Task: estimate the DFT-PBEsol result for LiFeSeS in #24 (remark: not the ground state; doubtful; without LO-TO splitting).
Answer: top zone-centre optical mode 489 cm-1

Task: estimate the DFT (r2SCAN) result for CdTiO3 in #161 (remark: without LO-TO splitting).
Answer: top zone-centre optical mode 791 cm-1
In the lab, CdTiO3 (R-3) shows a highest zone-centre phonon of 694 cm⁻¹ (powder, Raman spectroscopy).

Q: What does DFT (r2SCAN) give for Sn3CSi in #160 (remark: without LO-TO splitting)?
A: The top zone-centre optical mode is 710 cm-1.

Q: What does DFT-PBEsol give for ZrPtRuZn in #216 (remark: without LO-TO splitting)?
A: The top zone-centre optical mode is 208 cm-1.